Calculated properties

Formula	Symmetry	measured	Theory	Electron effective mass [m₀]
AgV₂(P₂O₇)₂	P-1, triclinic	-	r²SCAN+U	8.50
C₁₆H₂₄CoN₂O₁₄S₂	P-1, triclinic	-	r²SCAN+rVV10	5.50
Zn5Te4Se	P3m1	-	r²SCAN+rVV10	0.23
FeOsTe₄	P2/m, monoclinic	-	DFT (r2SCAN)	1.40
SrWON₂	P1, triclinic	-	DFT (r2SCAN)	0.61
C₁₅H₁₅FN₂O₂	P-1, triclinic	-	r²SCAN+rVV10	13.00
Ca2OsN4	P21	-	DFT (r2SCAN)	0.94
LiCuSnS3	P21/m	-	DFT (r2SCAN)	0.60
C₁₅H₁₈Cl₂O	C2, monoclinic	-	r²SCAN+rVV10	6.70
NaZnP	P4/nmm	-	DFT (r2SCAN)	0.28
CuGaTe₄Cl₄	P2₁/c, monoclinic	-	r²SCAN+rVV10	0.97
K₃NpF₆	P2₁/c, monoclinic	-	DFT (r2SCAN)	0.57
BiGaO₃	Pmc2₁, orthorhombic	-	DFT (r2SCAN)	0.45
MgCr2HfS6	R3	-	DFT (r2SCAN)	1.20
FrBiCdCl₆	P312, trigonal	-	r²SCAN+rVV10	1.50
MgAu₂(SO₄)₄	Fdd2, orthorhombic	-	DFT (r2SCAN)	12.00
hexagonal Dy(OH)3	P63/m	-	DFT (r2SCAN)	0.59
Na2Pt(OH)6	P-3	-	r²SCAN+rVV10	1.50
Mn₅Si₃O₁₂	I4₁/a, tetragonal	-	r²SCAN+U	12.00
Eu2SiO4	Pnma	-	DFT (r2SCAN)	0.46
KZnGaF₆	Imma, orthorhombic	-	DFT (r2SCAN)	0.53
Rb₂Li₄BiSb	Pmm2, orthorhombic	-	r²SCAN+rVV10	0.23
Ba₄FeRh₂O₉	P321, trigonal	-	r²SCAN+U	2.30
Rb₃MnO₄	C2, monoclinic	-	r²SCAN+U	7.30
Ag₂PbCuF₈	P-1, triclinic	-	DFT (r2SCAN)	2.40
Sm₃BeCrS₇	P6₃, hexagonal	-	DFT (r2SCAN)	3.40
CaCu₃Ga₂Ta₂O₁₂	Pn-3, cubic	-	DFT (r2SCAN)	11.00
C₂₇H₄₁NO₈S	P1, triclinic	-	r²SCAN+rVV10	11.00
Cu2O	Cmcm	Cu2O (cuprite, Pn-3m): electron mass = 1 m_e (single crystal, 1.2 K, magneto-absorption up to 32 T with exciton level fit)	DFT (r2SCAN)	1.20
half-Heusler HfRhAs	F-43m, cubic	-	DFT (r2SCAN)	0.29
CsSn₂Br₅	I4/mcm, tetragonal	-	r²SCAN+rVV10	0.43
CsNa2Cd2Cl7	I4/mmm	-	r²SCAN+rVV10	0.50